Calculated properties

Compound & Space group & System & observed & Method & Result \\
\hline
Fe3C-type Pt3Si & - & gold substituting for platinum (AuPt) (10-fold site), Au doping level: 8.33% & - & MS0 & density of states N(E) averaged over approximately EF ± 0.4 eV 0.343 states/eV per atom \\
clinocervantite (antimony tetroxide) & - & (001) surface plane, film thickness 6.5 Å & bulk SbO2 (Pna21): band gap 3.26 eV (powder, UV-vis absorption at room temperature) & r²SCAN & calculated band gap 0.00 eV \\
Ga2Al4AsSb5 & C2 & neutral Al vacancy (next to 4 Sb), 36-atom cell, from the pure elements & - & GGA-PBEsol & defect formation energy 2.26 eV \\
Ti4N2PSb & P-6m2 & carbon substituting for phosphorus (CP), sublattice concentration 1/4 & - & GGA-PBEsol & density of states N(E) averaged over approximately EF ± 0.4 eV 0.582 states/eV per atom \\